Benchmark for C2H9AsN4O4S (P-1)

Volume
- measured: 10.75 Å³/atom (295 K, diffraction)
- calculated, r2SCAN+rVV10: 10.21 Å³/atom